Simulation summary

SiO2 [#182], +2.4% (10-10) biaxial strain, out-of-plane dimension fixed by WC → calculated band gap 5.42 eV; vs measured: unstrained SiO2 (phase not stated): band gap = 9.0 eV (indirect)
Hf2TaS2Se4, sheet, +1.5% biaxial strain in its plane by PBE → calculated band gap 0.00 eV
SnSi9 [I-4] by HSE06@PBE → calculated band gap 1.12 eV
ordered In0.6Al0.4N [#160], constrained to the In3Ga2N5 lattice by HSE06 → calculated band gap 1.29 eV; vs measured: In0.6Al0.4N (alloy, P63mc): optical gap = 2.3 eV (film, 298 K, apparent gap, high residual carrier concentration, optical transmittance)
PtZrGe2 [#26], constrained to the ZrNiGe2 lattice by PBEsol → calculated band gap 0.00 eV
FeRuSr2O6 [#225] by AM05 → calculated band gap 0.00 eV
CuSbC2O6 [#148], external pressure of 4.5 GPa by PBE → calculated band gap 0.98 eV
ordered Hf0.5Zr0.5SSe, two-dimensional (2D) nanosheet, isotropic in-plane strain of +1% by GLLB-SC → calculated band gap 1.68 eV
ordered W0.75Mo0.25Se0.75Te1.25 [#6], ε_[010] = +1.6%, uniaxial by r2SCAN → calculated band gap 0.00 eV
Co9Ta2Ti [#123], external pressure of 2.5 GPa by PBE → calculated band gap 0.00 eV
Cu2Pt [#164] by revPBE → calculated band gap 0.00 eV
CuAu-ordered AlGaN2 [P-4m2] by HSE06@PBE → calculated band gap 4.18 eV
SbSI [#62], ε_[001] = +2.25%, uniaxial by PBE+D3(BJ) → calculated band gap 1.54 eV; vs measured: unstrained SbSI (paraelectric orthorhombic Pnma): band gap = 1.89 eV (single crystal, 300 K, optical absorption spectroscopy)
wurtzite CdS by HSE06@PBE → calculated band gap 2.11 eV; vs measured: band gap = 2.42 eV (hexagonal)
CuPt-ordered GaP0.5As0.5 by RPBE → calculated band gap 1.13 eV; vs measured: GaP0.5As0.5 (alloy, F-43m): band gap = 2.0 eV (300 K)
ZnGe2O5 [#63], constrained to the ZnSn2O5 lattice by PBEsol (remark: doubtful: the gap is so narrow that the bands may be crossed or inverted) → calculated band gap 0.05 eV
BiPd [Cmc21], +0.5% uniaxial strain along [100] by WC → calculated band gap 0.00 eV; vs measured: unstrained BiPd (orthorhombic, Cmc21): band gap = 0 eV (a metal, no gap)
hexagonal CsMgCl3 [P63/mmc], -4.5% biaxial strain in the (0001) plane by HSE06 → calculated band gap 6.73 eV; vs measured: unstrained CsMgCl3 (P63/mmc): band gap = 8.5 eV
ordered Ge0.25Si0.75O2 [#115] by rSCAN → calculated band gap 5.55 eV
ordered In0.5Al0.5P0.5Sb0.5 [#25] by r2SCAN+D3(BJ) → calculated band gap 0.51 eV
ordered Sn0.75Si0.25O2 [#71] by HSE06@PBE → calculated band gap 3.34 eV
MgO [Fm-3m], +1% uniaxial strain along [111] by PBEsol → calculated band gap 4.55 eV; vs measured: unstrained MgO (Fm-3m): band gap = 7.8 eV (direct)
trigonal Se [P3221], +0.5% biaxial strain in the (0001) plane by r2SCAN+rVV10 → calculated band gap 1.09 eV; vs measured: unstrained Se (hexagonal, P3121): band gap = 1.74 eV (300 K, direct)
Ag2In3 [C2/m], at 2 GPa by LDA → calculated band gap 0.00 eV